Simulation summary

At the rev-vdW-DF2 level, ScTaN2 (space group P63/mmc) (+0.75% [11-20]/[0001] shear strain) shows an electronic DOS in a window of about ±0.2 eV centered on the Fermi energy of 0.016 states/eV per atom.

According to DFT-PBEsol, powellite (calcium molybdate) has a mean atomic volume of 13 Å³/atom. Measurements on it find a volume of 12.99 Å³/atom (298 K, diffraction).

At the MACE-MPA-0 (machine-learned potential) level, InLiO (space group P4/mmm) (+1.5% biaxial strain in the (001) plane) shows a strain energy Es of 2.440 meV atom⁻¹ and a mean biaxial stress (tension positive) of 1.838 GPa.

According to r2SCAN+D3(BJ), As4SeS (space group Pc) has a shortest S–neighbor distance in the first coordination shell of 2.224 Å and a maximum first-shell S–neighbour separation r_max of 2.224 Å.

According to HSE06@PBE, Sr2PbZrO6 (space group P4/mmm) has a calculated Eg^dir of 2.792 eV.

At the DFT-PBEsol level, KPb2PCl2 (space group P-6m2) shows a mean atomic volume of 28 Å³/atom.

At the DFT-PBEsol level, SrHfO3 (space group R3m) shows a mean atomic volume of 14 Å³/atom.

According to PET-MAD-S 1.6 (machine-learned potential), LaPd3B (space group Pm-3m) (under 16 GPa pressure) has a mean atomic volume of 15 Å³/atom. Experimentally, LaPd3B (Pm-3m) at ambient pressure has a volume of 15.13 Å³/atom (diffraction).

According to DFT-PBEsol, Co2NiPt (space group I4/mmm) has a total magnetic moment per atom of 1.1 μ_B/atom.

According to DFT (LDA), Ge2InGaTe5 (space group P3m1) (+2.25% (0001) biaxial strain, out-of-plane dimension fixed) (remark: doubtful) has an electronic DOS in a window of about ±0.2 eV centered on the Fermi energy of 0.321 states/eV per atom.

According to DFT-PBE, wurtzite MgO (space group P63mc) has a static dielectric constant κ of 6. In the lab, MgO (phase not stated) shows a static permittivity of 9.65 (298 K, at 100 Hz).

At the PBE+D3(BJ) level, Ga4TeSeS2 (space group P3m1) shows an a-axis length of 3.776 Å, a c-axis lattice parameter of 15.85 Å, a crystallographic density Dx of 4.665 g cm⁻³ and a mean NN distance of 2.451 Å.